Computed values

## KBaMo6Te6 [P-6]
HSE06 results
calculated band gap: 0.00 eV

## RuPtAl2 [P4/mmm]
vdW-DF results
remark: without LO-TO splitting
highest zone-center phonon: 304 cm-1

## GaIn2N3 [Amm2]
PET-MAD-S 1.6 (machine-learned potential) results
lowest optical phonon at the zone centre (negative if imaginary): -290.1 cm⁻¹

## Mg2ZrSnN4 [P2/m]
RPA@r2SCAN results
formation energy: -0.94 eV/atom

## triclinic YSc2GaN4 (yttrium scandium gallium nitride) [No. 1], 46% unlike-species pairs, Cm ordering
PBEsol results
remark: doubtful: it relaxed to a cell whose proportions differ from the given one's by over 8%
energy relative to the Cm order with 54% unlike pairs: 20.97 meV/atom

## monoclinic As2Se5 (arsenic pentaselenide) [No. 12]
PET-OMAD-S (machine-learned potential) results
remark: doubtful: it includes the strain energy of another functional's geometry
formation energy: -0.02 eV/atom

## monoclinic C5H13O3P [No. 14]
HSE06+D3 results
calculated smallest direct gap: 6.593 eV

## MoReSe4 (molybdenum rhenium selenide), atomically thin sheet, uniaxial strain of +0.5% parallel to the shortest primitive vector
PBEsol results
density of states within about 0.2 eV of the Fermi level: 0.439 states/eV per atom
energy relative to the unstrained cell: 0.266 meV/atom
uniaxial stress, positive in tension: 0.485 N/m

## rhombohedral RuGaH6 (ruthenium gallium hydride) [No. 148]
HSE03 results
magnetic moment: 0.12 μB/atom

## Na2MnSnTe4 [P-4]
vdW-DF-cx results
largest spin moment on one atom: 4.387 μB

## CaYFe2O5 [P4/mmm], on the lattice of BaYFe2O5
HSE06 results
calculated band gap: 0.00 eV

## orthorhombic Ga2Al3N5 (gallium aluminum nitride) [No. 44], shear strain of +6.75% between the [001] and [100] directions
mBJ results
electron effective mass: 0.30 m_e

## trigonal Ca3Al3Si2NbO14 [No. 150]
DD-RSH-CAM results
calculated smallest direct gap: 7.756 eV

## orthorhombic TiNi5 intermetallic [No. 65], (001) in-plane biaxial strain of +1.5%
HSE06 results
calculated band gap: 0.00 eV

## orthorhombic BaSr3Ti4O12 (barium strontium titanium oxide) [No. 38], at the lattice parameters of BaSr3Zr4O12
r²SCAN results
remark: doubtful
hole mass (harmonic mean over directions): 1.361 m_e

## ZrO2 [I41/amd], on the lattice of PbO2
HSE06 results
mean distance to the nearest neighbour: 2.146 Å
mean distance from the Zr site to its 6 nearest neighbours: 2.159 Å

## monoclinic MnC2N2S2 [No. 12], uud state
HSE06+D3(BJ) results
calculated band gap: 3.57 eV
experimental value: MnC2N2S2 (C2/m): band gap = 4.2 eV (powder, diffuse reflectance)

## Ba3EuTi4O10 [I4/mmm]
MACE-MPA-0 (machine-learned potential) results
bulk modulus: 116 GPa

## tetragonal ZrMnPd6 intermetallic [No. 123], at the lattice parameters of TaMnPd6
OFR2 results
magnetic moment: 0.54 μB/atom

## monoclinic NbTi2SiGe5 [No. 5], under an applied pressure of 8 GPa
PBEsol results
calculated band gap: 0.00 eV

## GeGaBiSe [P3m1], on the lattice of GeGaSbSe
rev-vdW-DF2 results
bulk modulus: 38 GPa

## cubic bismuth stannate
optB88-vdW results
volume: 14.0 Å³/atom

## Mo4SeTe7 [P3m1], -3.6% biaxial strain in the (0001) plane
PBE0@PBE results
calculated band gap: 1.63 eV

## orthorhombic CO2 (carbon dioxide) [No. 60]
LDA results
remark: without LO-TO splitting
highest zone-center phonon: 2474 cm-1
experimental value: CO2 (alpha-CO2 (cubic), Pa-3): highest zone-centre phonon = 2344 cm⁻¹ (film, 65 K, infrared transmission spectroscopy)

## monoclinic Sn2Mg2SiO8 [No. 12]
r²SCAN results
density: 4.999 g/cm³
mean distance to the nearest neighbour: 1.913 Å
lattice constant a: 11.83 Å
lattice constant b: 3.047 Å
lattice constant c: 9.662 Å
β of the conventional cell: 122.5 °

## orthorhombic MnFePdNi5 intermetallic [No. 38]
r2SCAN+rVV10 results
magnetic moment: 1.35 μB/atom

## Nb11Ru [Immm], +1.5% uniaxial strain along [010]
r²SCAN results
density of states within about 0.4 eV of the Fermi level: 1.083 states/eV per atom
energy relative to the unstrained cell: 2.482 meV/atom
uniaxial stress, positive in tension: 3.093 GPa

## double perovskite Ba2FeMoO6 [Fm-3m], -2.4% biaxial strain in the (110) plane
HSE06 results
remark: doubtful
largest spin moment on one atom: 4.024 μB
experimental value: unstrained Ba2FeMoO6 (Fm-3m): ordered moment = 4.1 μB (for Fe, 10 K, neutron powder diffraction)

## trigonal W2MoSe3Te3 [No. 156], under an applied pressure of 2 GPa
rev-vdW-DF2 results
density of states within about 0.2 eV of the Fermi level: 0.364 states/eV per atom

## TiO2 [P63/mmc]
MACE-MPA-0 (machine-learned potential) results
volume: 24.9 Å³/atom
experimental value: TiO2 (P42/mnm): volume = 10.39 Å³/atom (diffraction)

## orthorhombic Ir2NbVO8 (iridium niobium vanadium oxide) [No. 47]
BLYP results
formation energy: -1.74 eV/atom

## hexagonal BaMoSe3 (barium molybdenum selenide) [No. 194]
PET-OMat-S (machine-learned potential) results
shear modulus (Hill average): 10.92 GPa
Young's modulus (Hill average): 30.25 GPa
elastic constant C11: 64.18 GPa
elastic constant C12: 33.41 GPa
elastic constant C13: 26.33 GPa
elastic constant C33: 95.97 GPa